{"compound": "GeSi11", "space_group": "C222", "system": "Sb replacing Ge, on 1 of 4 sublattice sites", "method": "HSE06", "calculated widest gap near the Fermi level [eV]": 1.016, "calculated gap between filled and empty levels [eV]": 0.000}
{"compound": "chalcopyrite magnesium germanium phosphide", "method": "HSE06", "calculated widest gap near the Fermi level [eV]": 2.124, "calculated gap between filled and empty levels [eV]": 2.124, "experimental value": "MgGeP2 (sphalerite, F-43m): band gap = 2.0 eV"}
{"compound": "NiRhF6 (nickel rhodium fluoride)", "space_group": "R-3", "system": "O replacing F, dopant: O, 16.7%", "method": "HSE06", "remark": "doubtful: the run may have ended in a false, metastable or unconverged electronic or spin state", "calculated widest gap near the Fermi level [eV]": 2.396, "calculated gap between filled and empty levels [eV]": 2.396, "net spin moment of the cell [μB]": 2}
{"compound": "HgZn5Se2Te4", "space_group": "P3", "system": "Bi replacing Se (next to 4 Zn), dopant: Bi, 16.7%", "method": "HSE06", "calculated widest gap near the Fermi level [eV]": 1.289, "calculated gap between filled and empty levels [eV]": 0.000}
{"compound": "NaBa3TaO6 (sodium barium tantalum oxide)", "space_group": "R-3c", "system": "Ge replacing Ta, on 1 of 4 sublattice sites", "method": "HSE06", "calculated widest gap near the Fermi level [eV]": 4.451, "calculated gap between filled and empty levels [eV]": 0.000, "net spin moment of the cell [μB]": 1, "largest spin moment on one atom [μB]": 0.154}
{"compound": "alpha-arsenic triselenide", "system": "Si replacing As (site 2 of 2), on 1 of 16 sublattice sites", "method": "HSE06+D3(BJ)", "calculated widest gap near the Fermi level [eV]": 1.048, "calculated gap between filled and empty levels [eV]": 0.000, "experimental value": "undoped As2Se3 (P21/c): band gap = 1.8 eV"}
{"compound": "Sr2ZnGe2OS6", "space_group": "P-421m", "system": "Bi substituting for S (next to 1 Ge), 1 in 12", "method": "HLE16", "calculated widest gap near the Fermi level [eV]": 1.021, "calculated gap between filled and empty levels [eV]": 1.021, "experimental value": "undoped Sr2ZnGe2OS6 (tetragonal, P-421m): band gap = 3.3 eV"}
{"compound": "Ga3Al4P7 (gallium aluminum phosphide)", "space_group": "R3", "system": "neutral antisite P on the Al sublattice (site 2 of 2), 28-atom simulation cell", "method": "HSE06", "calculated widest gap near the Fermi level [eV]": 1.411, "calculated gap between filled and empty levels [eV]": 0.575}
{"compound": "Zn8S3Se4Te", "space_group": "Pm", "system": "neutral Se interstitial, 32-atom cell", "method": "M08-SO", "calculated widest gap near the Fermi level [eV]": 3.804, "calculated gap between filled and empty levels [eV]": 3.804}
{"compound": "ordered Sr0.5Ca0.5O", "space_group": "P4/mmm", "method": "HSE06", "calculated widest gap near the Fermi level [eV]": 4.937, "calculated gap between filled and empty levels [eV]": 4.937}
{"compound": "MgCd5Se2Te4", "space_group": "P3m1", "method": "r2SCAN+D3(BJ)-ATM", "calculated widest gap near the Fermi level [eV]": 0.934, "calculated gap between filled and empty levels [eV]": 0.934}
{"compound": "TlMo2O2Cl7", "space_group": "P-1", "system": "Sc substituting for Mo (5-fold site), 1 in 8", "method": "DD-RSH-CAM", "calculated widest gap near the Fermi level [eV]": 1.514, "calculated gap between filled and empty levels [eV]": 1.494, "net spin moment of the cell [μB]": 5}
{"compound": "RbCu2Br3 (rubidium copper bromide)", "space_group": "Cmcm", "system": "neutral Cu self-interstitial, 24-atom simulation cell", "method": "r2SCANh", "calculated widest gap near the Fermi level [eV]": 1.245, "calculated gap between filled and empty levels [eV]": 0.569, "net spin moment of the cell [μB]": 1, "largest spin moment on one atom [μB]": 0.196}
{"compound": "Na2MnSnSe4 (sodium manganese tin selenide)", "space_group": "I-4", "system": "Al replacing Mn, on 1 of 4 sublattice sites", "method": "DD-RSH-CAM", "remark": "doubtful: the k-mesh, or the interpolation on it, may be too coarse", "calculated widest gap near the Fermi level [eV]": 1.959}
{"compound": "NaCuTiS3 (sodium copper titanium sulfide)", "space_group": "Pnma", "method": "HSE06", "calculated widest gap near the Fermi level [eV]": 1.084, "calculated gap between filled and empty levels [eV]": 1.084}
{"compound": "Ba3Sb2O", "space_group": "Pbam", "system": "Si substituting for Sb (site 1 of 2), 1 in 16", "method": "HISS", "remark": "doubtful", "calculated widest gap near the Fermi level [eV]": 0.552, "calculated gap between filled and empty levels [eV]": 0.552}
{"compound": "Ag3PS4", "space_group": "Pmn21", "system": "Bi substituting for S (site 2 of 3), 1 in 16", "method": "HSE06", "calculated widest gap near the Fermi level [eV]": 0.837, "calculated gap between filled and empty levels [eV]": 0.000, "experimental value": "undoped Ag3PS4 (Pmn21): optical gap = 2.43 eV (at room temperature, by diffuse reflectance)"}
{"compound": "Ba5Bi2O2 (barium bismuth oxide)", "space_group": "P4/mmm", "system": "neutral Ba monovacancy (13-fold site), 36-atom simulation cell", "method": "r²SCAN", "calculated widest gap near the Fermi level [eV]": 0.874, "calculated gap between filled and empty levels [eV]": 0.000}
{"compound": "AgZn3InS5", "space_group": "P1", "method": "r2SCAN+D4", "calculated widest gap near the Fermi level [eV]": 1.776, "calculated gap between filled and empty levels [eV]": 1.776}
{"compound": "wurtzite-stannite Cu2HgSiS4", "system": "Se replacing Hg, on 1 of 4 sublattice sites", "method": "PBEsol", "calculated widest gap near the Fermi level [eV]": 0.435, "calculated gap between filled and empty levels [eV]": 0.000}
{"compound": "Ca5MnSe6 (calcium manganese selenide)", "space_group": "C2/m", "system": "Br replacing Se (site 2 of 2), on 1 of 18 sublattice sites", "method": "r2SCAN+rVV10", "remark": "doubtful: the moment doesn't fit the electron count, so bands are partly filled on this k-mesh", "calculated widest gap near the Fermi level [eV]": 2.003, "calculated gap between filled and empty levels [eV]": 0.000}
{"compound": "In2SnO5", "space_group": "Cmcm", "system": "Ge substituting for In, 1 in 8", "method": "HSE06", "calculated widest gap near the Fermi level [eV]": 2.524, "calculated gap between filled and empty levels [eV]": 0.000}
{"compound": "CoCl3", "system": "sheet", "method": "HSE06", "calculated widest gap near the Fermi level [eV]": 3.563, "calculated gap between filled and empty levels [eV]": 3.563}
{"compound": "TaTe4I", "space_group": "P-1", "method": "HSE06+D3(BJ)", "calculated widest gap near the Fermi level [eV]": 0.755, "calculated gap between filled and empty levels [eV]": 0.755}